r²SCAN+rVV10 run on Re₃N (space group P-6m2) finished: density of states within about 0.4 eV of the Fermi energy = 0.415 states/eV per atom
HSE06 run on CsAsH (space group P-1) finished: lattice parameter a = 12.38 Å, unit-cell edge length b = 5.678 Å, c = 5.214 Å, ρ = 3.785 g/cm³, avg. NN distance r_NN = 2.060 Å, mean Cs–neighbor distance (3 nearest neighbors) = 3.113 Å
Stillinger-Weber (force field) run on zinc-blende CdSe, -1% axial strain in the [110] direction finished: atomic volume = 28 Å3/atom [observed: unstrained CdSe (P63mc): volume = 28.05 Å³/atom (diffraction)]
HSE06 run on Co₂Gd₂Si₅Ge (space group Amm2) finished: enthalpy of formation = -0.5 eV atom⁻¹
r2SCAN run on In₂Zn₆N (space group Fm-3m) finished: calculated VBM–CBM gap = 0.0 eV
HSE06 run on SnAu₂Ba (space group R-3m) finished: density of states within about 0.2 eV of the Fermi energy = 0.297 states/eV per atom, mean Fermi speed = 8.773 10⁵ m/s
vdW-DF2 run on Pt₈Ta (space group I4/mmm), +0.8% axial strain in the [100] direction finished: atomic volume = 17 Å3/atom
r²SCAN+D3(BJ)-ATM run on In₂KCsCl₆ (space group R3) (remark: doubtful: the cell and its end members may not have kept one structure) finished: mixing energy relative to KInCl₃ and CsInCl₃ in the R3 structure = 5.082 meV/atom
r²SCAN+D3(BJ) run on Lu₂CCl₂ (space group R-3m), external pressure of 1.5 GPa finished: volumetric strain = -3.336 %
SCAN+rVV10 run on In₂CuPSe₂ (space group I-4m2) finished: enthalpy of formation = -0.4 eV atom⁻¹
GW (G0W0@HSE06) run on Bi₂Mg₂BaO₈ (space group R-3) finished: calculated VBM–CBM gap = 3.3 eV
PET-OMat-S (machine-learned potential) run on In₂AsSb (space group P4/nmm) finished: atomic volume = 27 Å3/atom
r²SCAN+D3(BJ) run on Bi₂CaS₄ (space group R-3m) finished: electron band mass = 0.31 m_0
r2SCAN run on SnVHf (space group I4/mmm) finished: atomic volume = 19 Å3/atom
WC run on Al₂AgTi (space group P-6m2) finished: density of states within about 0.2 eV of the Fermi energy = 0.460 states/eV per atom, mean Fermi speed = 3.903 10⁵ m/s
SCAN+rVV10 run on ScRhTe (space group F-43m) finished: atomic volume = 20 Å3/atom
r2SCAN run on Cu₂AgI₄ (space group P-42m), biaxial ε_∥ = +1.2%, (001) plane finished: strain component in the direction normal to (001) = -1.743 %
PBEsol run on ZnPb₃STe₃ (space group R3m) finished: atomic volume = 29 Å3/atom
LDA run on Ni₃La₂Ge (space group P-6m2), biaxial ε_∥ = -1%, (0001) plane finished: atomic volume = 19 Å3/atom
r²SCAN+D3(BJ) run on PS2 (space group C2/m) finished: atomic volume = 20 Å3/atom
r2SCAN run on Ga6AlAsSb6 (space group Imm2), -1% uniaxial strain along [100] finished: lowest Γ-point phonon frequency excluding acoustic modes (imaginary reported as negative) = 40.65 1/cm
r²SCAN+D3(BJ)-ATM run on TiAg₂MgSe₄ (space group I-4) finished: calculated VBM–CBM gap = 1.3 eV
r²SCAN+rVV10 run on Pb₂SnGeSe₈ (space group P2/m) finished: enthalpy of formation = -0.2 eV atom⁻¹
r2SCAN run on AuCa₂O₂Cl (space group R-3m) finished: ρ = 5.015 g/cm³, avg. NN distance r_NN = 2.257 Å, lattice parameter a = 3.771 Å, c = 27.79 Å, mean Cl-site bond distance (CN = 18) = 3.386 Å